Simulation summary

Compound  Symmetry  System  measured  Theory  Remark  Result
zinc-blende GaAs  -  -  volume = 22.59 Å³/atom (diffraction)  Tersoff (force field)  -  V/N 23 Å³ per atom
CdZnSnGeO6  R3, no. 146  -  -  MACE-MPA-0 (machine-learned potential)  -  compression modulus 91 GPa
MgZnO2  R3m, no. 160  (11-20) surface, 6.4 Å film  -  DFT (LDA)  -  valence band maximum below the vacuum level 5.8 eV
ZrVWC2  R3m, no. 160  -  -  SevenNet-l3i5 (machine-learned potential)  -  C44 107.5 GPa; ν (Hill average) 0.312; longitudinal sound velocity v_l (polycrystalline) 6.093 km s⁻¹; aggregate shear-wave velocity V_S 3.185 km s⁻¹; θ_D^el 457.3 K
tetragonal rutile VO2  -  (100) surface, 9.2 Å film  VO2 (P21/c): work function = 4.81 eV  DFT-PBE  -  electron work function 5.7 eV
Ta2Nb4C3  Cm, no. 8  neutral vacancy on the Nb sublattice (site 4 of 4), 27-atom cell, from the pure elements  -  DFT-r2SCAN  doubtful: it includes the strain energy of another functional's geometry  formation energy 4.8 eV
B2 MgSc  -  (110) surface, 10.1 Å film  -  SevenNet-0 (machine-learned potential)  -  surface energy per unit area 0.8 J/m²
TaNbP2  Pc, no. 7  neutral Ta-on-Nb antisite defect, 32-atom cell, from the pure elements  -  DFT-PBE  doubtful: it includes the strain energy of another functional's geometry  formation energy 0.1 eV